DFT results

| compound | symmetry | case | method | remark | cell volume per atom [Å³ per atom] | lab value |
|---|---|---|---|---|---|---|
| KNO5Zr | C2/c, No. 15 | - | optPBE-vdW | - | 13 | - |
| Cd3ZnS3Te | R3m | - | PBEsol+U | - | 25 | - |
| CuPbRhTi | F-43m, No. 216 | - | DFT (r2SCAN) | - | 16 | - |
| Y3Sc2AlN6 | Cmmm | - | DFT-PBEsol | - | 13 | - |
| Rh2RuTa | P4/mmm, No. 123 | - | DFT (LDA) | - | 14 | - |
| As2ClLuO4 | P4/mmm, No. 123 | - | DFT (r2SCAN) | - | 14 | - |
| ordered Ga0.25Al1.75NSb | R3m, No. 160 | - | DFT (r2SCAN) | - | 18 | - |
| InMgPt2 | Fm-3m, No. 225 | - | DFT (r2SCAN) | - | 17 | - |
| AsCaMg2P | P3m1, No. 156 | m/n superlattice, m = 1, n = 1 | PET-MAD-S 1.6 (machine-learned potential) | - | 22 | - |
| cobalt distannide | I4/mcm, No. 140 | under uniaxial strain of -3% in the [110] direction | hybrid DFT (HSE06) | - | 17 | unstrained CoSn2 (I4/mcm): volume = 18.42 Å³/atom (diffraction) |
| Be5Hf | P6/mmm | - | DFT-PBEsol | - | 10 | - |
| ordered Sn0.5Ge0.5 | Pmma, No. 51 | - | DFT-PBEsol | - | 29 | - |
| Cu2ZnSnS4 | I-42m | +0.75% uniaxial strain along [100] | PET-OMat-S (machine-learned potential) | - | 20 | unstrained Cu2ZnSnS4 (I-4): volume = 20.02 Å³/atom (293 K, diffraction) |
| Cs2SiS3 | C2/m | - | r2SCAN+D4 | - | 33 | - |
| GaHfIr2 | I4/mmm, No. 139 | (001) plane strained biaxially by -1.6% | HSE03+SOC | - | 15 | - |
| Al2As2InP | I-4m2, No. 119 | external pressure of 2 GPa | DFT (LDA) | - | 22 | - |
| MnTe | Cmc21 | +1.6% uniaxial strain along [100] | DFT-PBEsol | - | 29 | unstrained MnTe (P63/mmc): volume = 25.70 Å³/atom (300 K, diffraction) |
| GaO3Sc | C2/m, No. 12 | - | hybrid DFT (HSE06) | - | 13 | - |
| CuGaHg2S3Te | Cm, No. 8 | - | PET-OMat-S (machine-learned potential) | - | 25 | - |
| magnesium oxide | P42/mnm, No. 136 | - | SCAN+rVV10 | - | 12 | MgO (Fm-3m): volume = 9.35 Å³/atom (300 K, diffraction) |
| chalcopyrite magnesium silicon phosphide | - | external pressure of 0.5 GPa | PBEsol+D3(BJ) | - | 20 | MgSiP2 (I-42d) at ambient pressure: volume = 20.65 Å³/atom (diffraction) |
| BaCu2HfS4 | I222, No. 23 | under uniaxial strain of +2.4% in the [100] direction | DFT-PBEsol | - | 23 | - |
| F6LiRu | P312, No. 149 | - | CHGNet 0.3.0 (machine-learned potential) | - | 13 | - |
| MoRu3 | P63/mmc | - | DFT (r2SCAN) | - | 14 | - |
| CuLaSn | P63mc, No. 186 | - | PET-MAD-S 1.6 (machine-learned potential) | doubtful: it relaxed to a cell whose proportions differ from the given one's by over 8% | 25 | - |
| nitrogen | C2221, No. 20 | external pressure of 2 GPa | optB88-vdW | - | 16 | - |
| ordered Sc0.5Al0.5N | R3m, No. 160 | under uniaxial strain of +1% in the [0001] direction | DFT-PBEsol | - | 12 | - |
| Pb5S5SeSn | P3m1, No. 156 | (0001) plane strained biaxially by +3.6% | DFT (r2SCAN) | - | 28 | - |
| AsBeK2PRb2 | R3m, No. 160 | - | DFT (r2SCAN) | - | 35 | - |
| Ga3AlN4 | Pm | - | DFT (r2SCAN) | - | 11 | - |
| Hf5ZrGa3O3 | Cm | - | DFT (r2SCAN) | - | 15 | - |
| Ti10CdIn | C2/m | - | DFT (LDA) | - | 17 | - |